DFT results

Q: What does r2SCAN+rVV10 give for Nb2TiC in Cmmm, no. 65?
A: The E_f is -0.37 eV atom⁻¹.

Task: estimate the r²SCAN result for PdSi64(100) surface in P-43m, no. 215 (remark: may be polar).
Answer: specific surface energy 1.53 J/m^2

Task: estimate the an estimate of Ce³⁺'s light (PBEsol ΔSCF and a learned potential's force constants) result for ScLaSrO4 in Cmc21, no. 36.
Answer: estimated ΔE_Stokes(Ce³⁺) 0.78 eV and est. emission FWHM per band (Ce³⁺ doublet, 300 K) 351 meV

Task: estimate the HSE result for NbInO3 in Fd-3m, no. 227.
Answer: calculated band-gap energy 0.00 eV

Task: estimate the r²SCAN result for Cu6ZnGa3 in P21/m.
Answer: net magnetization 0.00 μB per atom

Task: estimate the HSE result for GaAgTeS in Cc, no. 9.
Answer: calculated band-gap energy 1.58 eV

Q: What does r2SCAN+rVV10 give for CuY7I12 in R-3, no. 148?
A: The cell volume per atom is 35.5 A^3/atom.

Task: estimate the vdW-DF3-opt2 result for InBiSe3 in R3m, no. 160.
Answer: net magnetization 0.00 μB per atom

Task: estimate the r2SCAN+rVV10 result for HfMgBr6(10-11) surface in R-3, no. 148.
Answer: ionisation energy 7.31 eV

Task: estimate the RPBE result for the (10-10) surface of Pd6BeSb2 in P-62m (remark: on (10−10), next to Pd).
Answer: RPBE energy barrier for dissociative chemisorption of H2(g) 0.34 eV, RPBE transition-state energy for H2 dissociation 0.34 eV and DFT-RPBE energy of side-by-side H2 dissociation products -0.15 eV

Task: estimate the r2SCAN+rVV10 result for In3Au3Sr in Pmmn, no. 59.
Answer: elastic shear modulus 24 GPa and modulus of elasticity 66 GPa

Task: estimate the r²SCAN result for GaZnMn2(111) surface in P4/mmm, no. 123.
Answer: r²SCAN adsorption energy of O -0.84 eV, r²SCAN adsorption energy of N -0.21 eV and E_ads(N) − E_ads(O) (r2SCAN) 0.63 eV

Task: estimate the an optimally tuned hybrid with spin-orbit coupling result for HfZnN2 in P3m1, no. 156.
Answer: calculated band-gap energy 3.33 eV

Q: What does r2SCAN+rVV10 give for Sn2ZnHgSb4 in I-4, no. 82?
A: The crystal elongation from the Wulff construction is 1.14, the ECS flatness is 1, the Wulff area fraction of the main facet family is 24 %, the weighted surface energy of the Wulff shape is 0.57 J/m^2, the formation energy of a 5 nm nanoparticle is 0.124 eV atom⁻¹ and the sphericity Ψ of the equilibrium particle shape is 0.97.

Q: What does HSE give for Be2Gd2GeO7 in P-421m, no. 113?
A: The calculated band-gap energy is 6.29 eV.

Q: What does LDA give for InHfAu2 in Fm-3m, no. 225?
A: The net magnetization is 0.00 μB per atom.

Task: estimate the r²SCAN result for ZrVFe in Amm2.
Answer: elastic shear modulus 53 GPa and modulus of elasticity 140 GPa

Q: What does DD-r2SCANH with spin-orbit coupling give for MgAg2SiS4 in Pc, no. 7?
A: The calculated band-gap energy is 3.73 eV.

Q: What does r²SCAN give for Ni8MnMg3 in R3m, no. 160 (remark: the magnetic order is undecided)?
A: The net magnetization is 0.62 μB per atom.

Task: estimate the r²SCAN result for Sn5Sr3Li2 in P4/mbm, no. 127.
Answer: bulk modulus K 36 GPa

Q: What does r2SCAN+rVV10 give for Ni7CaC32O32 in R3, no. 146?
A: The E_f is -0.62 eV atom⁻¹.

Q: What does r²SCAN give for Ir2BaO6 in R3, no. 146 (remark: with most of the surface rearranged)?
A: The crystal elongation from the Wulff construction is 1.14, the ECS flatness is 1, the Wulff area fraction of the main facet family is 36 %, the weighted surface energy of the Wulff shape is 0.91 J/m^2, the formation energy of a 5 nm nanoparticle is -1.274 eV atom⁻¹ and the sphericity Ψ of the equilibrium particle shape is 0.95.

Task: estimate the r2SCAN+rVV10 result for RhAgTe4 in P2/m, no. 10.
Answer: bulk modulus K 43 GPa

Q: What does r²SCAN give for V_O^{0} in silver pyrotungstate in P-1, no. 2 (oxygen chemical potential at its upper limit)?
A: The formation enthalpy is 4.48 eV.

Q: What does HSE give for reidite-type hafnium orthosilicate?
A: The calculated lowest direct bandgap is 6.90 eV.

Task: estimate the r²SCAN result for the (0001) surface of La2In in P-6m2.
Answer: specific surface energy 0.87 J/m^2

Q: What does r2SCAN+rVV10 give for Hf4CaSr3O12(010) surface in Pm, no. 6 (remark: from the mean of two faces 1.4 eV apart)?
A: The depth of the conduction band minimum below the vacuum level in semilocal DFT is 0.63 eV and the ionization potential (semilocal DFT) is 5.44 eV.

Q: What does r²SCAN give for Al3CoY3 in C2/m, no. 12?
A: The elastic shear modulus is 38 GPa and the modulus of elasticity is 96 GPa.

Q: What does r²SCAN give for Y2Sr2O5 in Cmcm, no. 63?
A: The net magnetization is 0.00 μB per atom.

Task: estimate the HSE result for FeGeAsO6 in P-31c, no. 163.
Answer: E_f -1.50 eV atom⁻¹

Q: What does r2SCAN+rVV10 give for Ba3Y2O6 in I4/mmm?
A: The net magnetization is 0.00 μB per atom.

Task: estimate the GGA-PBEsol result for VBiSrO5(010) surface in P-1, no. 2.
Answer: specific surface energy 0.55 J/m^2